Computed values

Co2Mn3Te6 in R-3 | r²SCAN (remark: doubtful) | mean atomic volume 23 Å³/atom
IrFr3F6 in Fm-3m, neutral V(Fr) defect (12-fold site), calculated in a cell of 40 atoms | GGA-PBEsol | computed largest eigenvalue gap in the neighborhood of the Fermi level 2.330 eV | computed HOMO-LUMO gap 0.000 eV
Y4CaSrS8 in R3m, neutral V(Y) defect (4-fold site), calculated in a cell of 28 atoms | HSE (remark: doubtful: the cells may differ in a second way, such as a distortion that only some of them made, so their differences needn't come from the stated change) | computed largest eigenvalue gap in the neighborhood of the Fermi level 1.689 eV | computed HOMO-LUMO gap 1.469 eV | total magnetic moment per cell 1 μ_B | maximum spin magnetic moment on a single atom 0.475 μ_B
BSe, Si substituting for B in a sheet, 1 in 32 | MACE-MPA-0 (machine-learned potential) | energy of substitution 0.5 eV
Ti5Se4 in I4/m, W(Ti) defect (7-fold site), site fraction 1/15 | r2SCAN+SOC | electronic density of states near the Fermi level (within about 0.4 eV) 0.643 states/eV per atom
MoP in P3m1 | LDA | electronic density of states near the Fermi level (within about 0.4 eV) 0.415 states/eV per atom
GaZnNO in Pmc2_1 | LDA | mean atomic volume 11 Å³/atom
Al3FeZr2 in R-3m | PBEsol+DMFT | max. long-lived d moment (PM state) 1.325 μ_B | largest instantaneous d-electron local moment 2.122 μ_B
BiAgSF2(100) slab in Cmcm, 7.6 Å thick layer | GGA-PBEsol | ionisation energy 6.1 eV
monteponite (CdO), (001) face, 21.2 Å thick layer | GGA-PBEsol | spectral absorptance of the suspended film at a wavelength of 193 nm 27.86 %
Ta2Si in I4/mcm, Ag(Ta) defect, site fraction 1/16 | r²SCAN | a 6.178 Å | c-axis lattice parameter 5.035 Å | average of the 15 shortest interatomic distances from the doping site 3.028 Å | per-atom volume change ΔV/V_0 0.052 %
La2STe2 in Cmc2_1, Bi(Te) defect (10-fold site), site fraction 1/12 | LDA (remark: doubtful: it includes the strain energy of another functional's geometry) | energy of substitution 2.2 eV
Sn2Mn3(10-11) slab in R-3m, 4.5 Å thick layer | PBEsol+SOC (remark: not the ground state; doubtful) | γ_surf 1.5 J m⁻²
BaNbO3 in P63/mmc, Sb substituting for Nb, 1 in 8 | M08-SO | computed HOMO-LUMO gap 3.698 eV
beta-B2O3(010) slab, 9.2 Å thick layer | r²SCAN | computed direct band gap 7.366 eV
K4CdBi2 in R-3m, (11-20) surface, 12.2 Å film | PET-MAD-S 1.6 (machine-learned potential) | γ_surf 0.3 J m⁻²
WGeAs in C2/m, neutral Ge(i) defect, calculated in a cell of 36 atoms | BEEF-vdW | computed HOMO-LUMO gap 0.000 eV
HfCa2O4 in Pbam | HSE | mean atomic volume 13 Å³/atom
Pt8Cu in I4/mmm, neutral Pt vacancy (next to 2 Cu and 10 Pt), 27-atom cell, Pt-rich | SG4 (remark: doubtful: it includes the strain energy of another functional's geometry) | ΔE_f 1.6 eV
InCu2Mg(11-20) slab in P6_3/mmc, 10.9 Å thick layer | LDA | work function φ 4.7 eV
ZrNb3Al2C2 in P3m1, P substituting for C (next to 3 Nb and 3 Zr), 1 in 8 | r2SCAN+D3(BJ) | electronic density of states near the Fermi level (within about 0.4 eV) 0.377 states/eV per atom
SnNiAuIn(010) slab in C2/m, 10.3 Å thick layer | r²SCAN | work function φ 4.6 eV
SnZn2Ag2 in P4/mbm | HSE12s | computed band gap 0.0 eV
chalcopyrite CdSiP2, Au(Cd) defect, site fraction 1/10 | r²SCAN | energy of substitution 1.1 eV
AcHO2(100) slab in P2_1/m, 13.0 Å thick layer | TASK (remark: doubtful: the result may have an error that comes from the set-up or the analysis) | computed direct band gap 4.503 eV
ordered Cs0.5K0.5S in Imm2 | PBEsol+D3(BJ) | computed band gap 1.8 eV
InAg in P6/mmm, Pb(Ag) defect, site fraction 1/18 | SG4 (remark: doubtful: it includes the strain energy of another functional's geometry) | energy of substitution 1.2 eV
Ru3TaGe2(101) slab in P4/mmm, 11.4 Å thick layer | HSE12 | electronic density of states near the Fermi level (within about 0.2 eV) 0.279 states/eV per atom
Sn3ZrSe8 in P2/m | r2SCAN+D3(BJ) | average distance d_avg from Sn to the 6 nearest atoms 2.713 Å
stannite Cu2ZnGeSe4 in I-42m, Nb substituting for Cu, 1 in 8 | HSE | computed largest eigenvalue gap in the neighborhood of the Fermi level 0.331 eV | computed HOMO-LUMO gap 0.000 eV; vs measured: undoped Cu2ZnGeSe4 (I-4): band gap = 1.38 eV (powder, diffuse reflectance)
Pt2AuGa2 in P4/mbm | PET-MAD-S 1.6 (machine-learned potential) | elastic constant C44 36.28 GPa | polycrystalline Poisson's ratio ν (Hill average) 0.383 | isotropic aggregate V_P 3.626 km s⁻¹ | transverse sound velocity v_t of the polycrystalline aggregate 1.577 km s⁻¹ | Debye temperature derived from elastic moduli 210.9 K
cubic ZrBaO3 in Pm-3m, La(Zr) defect, site fraction 1/8 | HSE | computed largest eigenvalue gap in the neighborhood of the Fermi level 4.030 eV | computed HOMO-LUMO gap 0.000 eV | total magnetic moment per cell 1 μ_B | maximum spin magnetic moment on a single atom 0.205 μ_B; vs measured: undoped ZrBaO3 (cubic perovskite, Pm-3m): band gap = 5.3 eV